DFT results

When the (001) facet of KLiO [Cmce] (12.8 Å film) is calculated with r²SCAN+D4, the calculated band gap E_g is 2.54 eV. We ran HISS on CsPbAs [R3m] and found that its calculated band gap E_g is 0.76 eV. When the (111) surface of Y6Al2N [Fm-3m] (16.4 Å film) is calculated with HSE06, the calculated band gap E_g is 0.00 eV. When Cd₃HgSe₄ [Cm] is calculated with vdW-DF3-opt1, the calculated band gap E_g is 0.00 eV. When the (110) surface of Zr4VCN4 [I4mm] (9.0 Å film) is calculated with PBEsol+DMFT, the calculated band gap E_g is 0.00 eV. We ran HSE06 on the (11-20) facet of HgGeSe [P3m1] (9.8 Å film) and found that its calculated band gap E_g is 1.14 eV. We ran HISS on Y₃RhNi [P2₁/m] and found that its calculated band gap E_g is 0.00 eV. We ran PBEsol on the (10-10) surface of La3RhIn3Sn2 [P-62m] (13.3 Å film) and found that its calculated band gap E_g is 0.00 eV. We ran r²SCAN+D3(BJ) on LiTiSi₂O₆ [C2/c] and found that its calculated band gap E_g is 0.35 eV. We ran HSE06 on Sr₈Bi₃SbO₂ [Amm2] (remark: doubtful: a reported test of magnetic order or of stability may not show what is said of it) and found that its calculated band gap E_g is 1.52 eV. When the (010) surface of Ti3VC2N2 [Cm] (4.5 Å film) is calculated with HISS, the calculated band gap E_g is 0.00 eV. We ran r2SCAN on In₂Al₃P₂As₃ [Imm2] and found that its calculated band gap E_g is 1.46 eV. We ran LDA on ZrNbTa₂Ge₂ [P4mm] and found that its calculated band gap E_g is 0.00 eV. When CdHg5S2Se2Te2 [C2] is calculated with PBE0, the calculated band gap E_g is 0.59 eV. We ran HSE12 on the (001) facet of VOF [P4₁2₁2] (4.6 Å film) and found that its calculated band gap E_g is 2.91 eV. We ran WC on CaAuMgZnGa [C2] and found that its calculated band gap E_g is 0.00 eV. We ran HSE03 on a freestanding sheet of Hf₅SSe₈Te [Cm] (1 layer) and found that its calculated band gap E_g is 1.00 eV. When SrGe₂ [R-3m] is calculated with LAK, the calculated band gap E_g is 0.00 eV. We ran HSEsol on the (100) facet of Cs₂CuAuCl₂Br₄ [I4/mmm] (11.2 Å film) and found that its calculated band gap E_g is 1.51 eV. We ran r²SCAN+rVV10 on rutile-type IrO₂ and found that its calculated band gap E_g is 0.00 eV. When it is measured, the band gap is 0 eV (rutile, metallic, no gap). We ran HSEsol on the (010) facet of Bi₃SeS₃ [P2₁/m] (7.7 Å film) and found that its calculated band gap E_g is 0.87 eV. When a sheet of GeSbTe [Pnna] (1 layer) is calculated with HISS, the calculated band gap E_g is 2.11 eV. We ran WC on the (11-20) facet of Ba₂BiI [R-3m] (12.6 Å film) and found that its calculated band gap E_g is 0.65 eV. When ScPdAg [Cmcm] is calculated with LDA, the calculated band gap E_g is 0.00 eV. We ran PBEsol on the (11-20) surface of LaZnAsN [R3m] (5.9 Å film) and found that its calculated band gap E_g is 0.00 eV. When Rb2CoO3 [Cmce] is calculated with PBEsol (remark: not the ground state), the calculated band gap E_g is 0.00 eV. We ran HSE06 on the (110) surface of LaYInGa [F-43m] (5.3 Å film) and found that its calculated band gap E_g is 0.00 eV. We ran WC on RbNaO [P4/nmm] and found that its calculated band gap E_g is 2.16 eV. We ran PBEsol on the (100) facet of AgZnPS₄ [I-4] (8.5 Å film) and found that its calculated band gap E_g is 2.33 eV. Experiment gives bulk AgZnPS4 (Pna21) an optical gap of 2.76 eV (at an unstated temperature). When a film, in (001) orientation, of WAl (about 12 Å thick ({100} on the underlying cubic axes)) is calculated with WC, the calculated band gap E_g is 0.00 eV. When TaCo₃ [I4/mmm] is calculated with HISS, the calculated band gap E_g is 0.00 eV. We ran r²SCAN+SOC on the (010) facet of AuAg₄Al [Cmmm] (6.3 Å film) and found that its calculated band gap E_g is 0.00 eV.